Calculated properties

r²SCAN run on FePtSc2 (Fm-3m), neutral point defect O_{i}, 32-atom cell, μi = μi(pure element) (remark: doubtful: the cells may be in different spin or electronic states, so their differences needn't come from the stated change) finished: formation energy E_f = -4.92 eV
HSE run on Ir5Ta (Cmmm), neutral point defect V_{Ir} (site 2 of 3), 36-site supercell, μ_Ta at the Ta-rich limit (remark: doubtful: it includes the strain energy of another functional's geometry) finished: formation energy E_f = 2.15 eV
mBEEF run on AlMoTi2, slab model of the (110) surface, thickness ~14 Å, Nb replacing the outermost Ti atoms finished: E_vac − EF = 4.87 eV
vdW-DF-cx run on δ′-NbN (P63/mmc) finished: DOS near EF (about ±0.4 eV) = 0.320 states/eV per atom
SevenNet-0 (machine-learned potential) run on MgCdZnO3 (P2/m) finished: ΔEf = -1.63 eV atom⁻¹
HSEsol run on AgHg2InS4 (Cm), (010) surface, 10.3 Å film finished: electron affinity = 4.57 eV
r²SCAN run on HfNb2Sn2Zr (100) (I4mm), film thickness 4.0 Å finished: DOS near EF (about ±0.2 eV) = 1.292 states/eV per atom
GGA-PBEsol run on La8Sb5Si (I-4), neutral point defect V_{La} (9-fold site), 28-atom cell, μi = μi(pure element) finished: formation energy E_f = 2.00 eV
r²SCAN run on Ga3Al3P4As2 (P-4m2), Hg substituting for Ga (next to 4 As), 1 in 12 finished: substitutional energy = 1.90 eV
GGA-PBEsol run on Ni2SbSc (110) (Fm-3m), film thickness 6.5 Å finished: mean distance to the closest neighbouring atom = 2.604 Å, vertical distance between the film's topmost and bottommost nuclei = 4.500 Å, shortest interatomic distance d_min = 2.545 Å
GGA-PBEsol run on V2W7 (10-10) (P-3m1), film thickness 11.4 Å finished: DOS near EF (about ±0.2 eV) = 0.668 states/eV per atom
MS-B86bl run on mitrofanovite Pt3Te4 finished: theoretical bandgap = 0.00 eV [experiment: band gap = 0 eV (trigonal layered mitrofanovite, metallic, no gap)]
PET-MAD-S 1.6 (machine-learned potential) run on GaLaSe2 (Pmn2_1), neutral point defect V_{La}, 32-atom cell, μi = μi(pure element) finished: formation energy E_f = 5.47 eV
GAM run on C15 NbCr2 (Fd-3m), Na substituting for Nb, 1 in 8 finished: DOS near EF (about ±0.4 eV) = 0.909 states/eV per atom
HSE run on double perovskite Ba2NiO6Os, point defect S_{O}, site fraction 1/24 finished: spin polarisation in the vicinity of the Fermi level = 99.52 %, total magnetic moment per cell = 16 μ_B, maximum site-projected spin moment = 1.783 μ_B
HSE run on lithium niobate-type magnesium metatitanate, point defect W_{Mg}, site fraction 1/8 finished: theoretical maximum gap around the Fermi energy = 3.250 eV, theoretical HOMO-LUMO gap = 1.654 eV, total magnetic moment per cell = 2 μ_B [experiment: undoped MgTiO3 (R-3): band gap = 3.7 eV (298 K)]
HSE12s+SOC run on BiGe5La8 (I-4), point defect Si_{Ge} (site 1 of 2), site fraction 1/10 finished: DOS near EF (about ±0.4 eV) = 0.520 states/eV per atom
rMS-RPBEl run on Mo5S7SeTe2, point defect I_{Te} (site 2 of 2) in a sheet, x_I = 25% finished: total magnetic moment per cell = 1 μ_B, maximum site-projected spin moment = 0.350 μ_B
BLYP run on Ag5Mg (Amm2) finished: DOS near EF (about ±0.4 eV) = 0.270 states/eV per atom
r2SCAN+SOC run on MAX-phase InNZr2, point defect Sc_{Zr}, site fraction 1/16 (remark: doubtful: it includes the strain energy of another functional's geometry) finished: substitutional energy = -0.38 eV
GGA-PBEsol run on Co7Ir (Fm-3m) finished: DOS near EF (about ±0.4 eV) = 1.316 states/eV per atom, spin polarisation in the vicinity of the Fermi level = -36.91 %, maximum site-projected spin moment = 1.889 μ_B
rVV10 run on Hf4NbSe6TaTe6 (P1) finished: DOS near EF (about ±0.4 eV) = 0.445 states/eV per atom, E_mix (ref. Hf2TaSe3Te3 and Hf2NbSe3Te3, both Cm) = -0.816 meV atom⁻¹
MACE-MPA-0 (machine-learned potential) run on NiPd2Rh7 (C2) finished: bulk modulus K = 235 GPa
r2SCAN+D3(BJ) run on gallium monoxide (GaO) (Immm), (010)-oriented surface, film thickness 7.9 Å finished: E_surf = 0.73 J m⁻²